According to optPBE-vdW, the Ir_{Zn} defect (site 5 of 8) in SZn (space group P3m1) (1 of 24 replaced) has a net spin magnetisation per cell of 2.999 Bohr magnetons.

According to DFT-r2SCAN, a Mg2NiSi(11-20) slab (space group P6_3/mmc) (6.1 Å thick) has a specific surface energy of 1.18 J m⁻².

According to HISS+SOC, a CdHg2SeTe2(100) slab (space group Imm2) (6.8 Å thick) has a valence band maximum below the vacuum level of 5.61 eV.

At the DFT-r2SCAN level, Te substituting for Sb (site 1 of 2) in Ga7As5Sb2 (space group Cm) (1 in 6) (remark: doubtful) shows an energy of substitution of 0.33 eV.

According to WC, As2Cs4Mg (space group R-3m) has an E_form of -0.54 eV atom⁻¹.

At the r2SCAN+D3(BJ)-ATM level, a CN2NbTi2(100) slab (space group I4mm) (6.1 Å thick) shows an average DOS within approximately ±0.2 eV of the Fermi level of 0.493 states/eV per atom.

According to DFT-PBEsol, the V_{Al}^0 defect in CrVO4-type AlO4P (48-site supercell, all Δμ = 0 relative to the elemental phases) has a defect formation energy of 11.94 eV.

According to r2SCAN+D3(BJ)-ATM, a two-dimensional crystal of Se2Zr (space group R-3m) (N = 4 layers) has a valence band maximum below the vacuum level of 5.95 eV. In experiments on Se2Zr (P-3m1), the ionisation energy is 6.12 eV (single crystal, (001) face, photoemission).

At the DFT (LDA) level, a two-dimensional crystal of AlGaIn2S3Se (remark: doubtful) shows an electron affinity (EA) of 4.59 eV.

At the DFT-PBEsol level, a (11-20) slab of BaO6RhTe (roughly 8 angstroms thick, using the ordered phase's crystallographic axes) shows a lattice parameter along the a axis of 5.753 Å, a length of lattice vector b of 9.062 Å, an average nearest-neighbor distance of 1.974 Å and a vertical distance between the top and bottom atoms of 7.238 Å.

According to DFT-r2SCAN, BNaS2 (space group R-3c) has a lattice parameter along the a axis of 15.10 Å and a c-axis lattice parameter of 7.470 Å. Measurements on BNaS2 (R-3c) find a = 15.118, c = 7.512 Å (diffraction).

According to PET-OMat-S (machine-learned potential), an AuGa(100) slab (space group Pnma) (12.1 Å thick) has a specific surface energy of 0.66 J m⁻².

According to DFT-r2SCAN, BiMg5Rh6 (space group C2/m) has an average DOS within approximately ±0.4 eV of the Fermi level of 0.345 states/eV per atom.

At the PET-MAD-S 1.6 (machine-learned potential) level, the (11-20) surface of Cd3HgZnS5 (space group R3m) (6.1 Å film) shows a specific surface energy of 0.43 J m⁻².

At the r2SCAN+SOC level, a BiPd2(10-10) slab (space group P-62m) (13.3 Å thick) (remark: doubtful: it includes the strain energy of another functional's geometry) shows a specific surface energy of 0.81 J m⁻².

At the PET-MAD-S 1.6 (machine-learned potential) level, the C_{Si} defect in Cu2S4SiZn (space group Pmn2_1) (1 of 4 replaced) shows an energy of substitution of 4.23 eV.

At the DFT-PBEsol level, KLuO2 (space group P63/mmc) shows an ε_s of 13.7.

At the DFT-r2SCAN level, the Pd_{Si} defect (next to 4 Hf and 4 Si) in HfSi2 (space group C2/c) (1 of 20 replaced) shows a lattice parameter along the a axis of 3.671 Å, a length of lattice vector b of 14.54 Å, a c-axis lattice parameter of 3.646 Å, a mean dopant–neighbour distance over the 8 closest atoms of 2.700 Å and a per-atom volume change ΔV/V_0 of 0.205 %.

At the DFT-HSE06 level, a PPd2Sn(010) slab (space group Pnma) (9.2 Å thick) (remark: doubtful: it includes the strain energy of another functional's geometry) shows a specific surface energy of 1.01 J m⁻².

According to SevenNet-l3i5 (machine-learned potential), PdPtZr2 (space group Pmn2_1) has a compression modulus of 141 GPa.

According to optB88-vdW, the S_{N} defect in GeInN2Ti4 (space group P-6m2) (1 of 8 replaced) has an average DOS within approximately ±0.4 eV of the Fermi level of 0.625 states/eV per atom.

According to DFT-HSE06, an IrNi5(10-10) slab (space group P-62m) (7.5 Å thick) (remark: doubtful) has a work function φ of 3.90 eV.

According to DFT-HSE06, the (110) surface of PdZn8 (space group I4/mmm) (11.5 Å film) has a calculated E_gap of 0.00 eV.

According to DFT-HSE06, the Si_{Al} defect (site 1 of 2) in Al2As8Ga5In (space group R3m) (1 of 6 replaced) (remark: doubtful: it includes the strain energy of another functional's geometry) has an energy of substitution of 2.22 eV.

At the DFT-r2SCAN level, La substituting for Ca (site 2 of 3) in Sr3Ca5 (space group Cmmm) (1 in 20) shows an energy of substitution of 0.50 eV.

According to r2SCAN+D3(BJ), a two-dimensional crystal of Br2FY (space group P6_3/mmc) (N = 3 layers) has an electron affinity (EA) of 3.41 eV.

At the DFT-HSE06 level, a (010) film of YbF3 (about 10 Å thick) (remark: 4f levels left out) shows a calculated E_gap of 9.13 eV.

According to DFT-HSE06, an In2LaMgPd4(11-20) slab (space group R-3m) (6.8 Å thick) has a calculated E_gap of 0.00 eV.

At the DFT-r2SCAN level, ordered Al0.25In0.75P (space group Cmce) (remark: doubtful: the cell and its end members may not have kept one structure) shows a mixing enthalpy with respect to P63/mmc AlP and P63/mmc InP of 44.25 meV/atom.

At the DFT-PBEsol level, NbO4V (space group I-4m2) shows an average DOS within approximately ±0.4 eV of the Fermi level of 0.538 states/eV per atom, an electron spin polarization in an energy window around E_F of 87.42 % and a maximum site-projected spin moment of 1.439 Bohr magnetons.

At the mBEEF level, an Al4ScY3(110) slab (space group P4/mmm) (12.4 Å thick) shows a work function φ of 3.61 eV.

At the DFT-r2SCAN level, the (100) surface of HfMoGe (space group Pnma) (10.4 Å film) shows an average nearest-neighbor distance of 2.601 Å, a slab thickness d between the centres of the outermost atoms of 9.253 Å and a closest atom–atom distance of 2.458 Å.